Computed values

## tetragonal SrZrO3 (SZO) in P4/mbm
r2SCAN results
electric field gradient Vzz at Sr: 8.89 ×10²¹ V/m²
asymmetry parameter of the electric field gradient at Sr: 0.51
absolute value of the nuclear quadrupole coupling constant of strontium: 65.5 MHz
Sr NQR frequency ν_NQR (highest line): 10.7 MHz
electric field gradient Vzz at Zr: 0.38 ×10²¹ V/m²
asymmetry parameter of the electric field gradient at Zr: 0.00
observed: SrZrO3 (Pnma): field gradient asymmetry 0.62 (for Sr, by nuclear magnetic resonance), quadrupole coupling 31.2 MHz (for Sr, for ⁸⁷Sr, by nuclear magnetic resonance)

## tetragonal ScCo4Sb2 in P42/mnm
r2SCAN results
electric field gradient Vzz at Sc: 2.07 ×10²¹ V/m²
asymmetry parameter of the electric field gradient at Sc: 0.40
absolute value of the nuclear quadrupole coupling constant of scandium: 11.0 MHz
Sc NQR frequency ν_NQR (highest line): 2.32 MHz
electric field gradient Vzz at Co: -2.41 ×10²¹ V/m²
asymmetry parameter of the electric field gradient at Co: 0.70

## orthorhombic La3RhZn in Fmmm
r2SCAN results
electric field gradient Vzz at Rh: 3.46 ×10²¹ V/m²
asymmetry parameter of the electric field gradient at Rh: 0.76
electric field gradient Vzz at Zn: -0.91 ×10²¹ V/m²
asymmetry parameter of the electric field gradient at Zn: 0.87
absolute value of the nuclear quadrupole coupling constant of zinc: 2.70 MHz
Zn NQR frequency ν_NQR (highest line): 0.728 MHz

## rhombohedral CsAuAl2Br8 in R-3
r²SCAN+rVV10 results
electric field gradient Vzz at Cs: 0.08 ×10²¹ V/m²
asymmetry parameter of the electric field gradient at Cs: 0.00
absolute value of the nuclear quadrupole coupling constant of cesium: 0.0066 MHz
Cs NQR frequency ν_NQR (highest line): 0.0014 MHz
electric field gradient Vzz at Al: -0.05 ×10²¹ V/m²
asymmetry parameter of the electric field gradient at Al: 0.00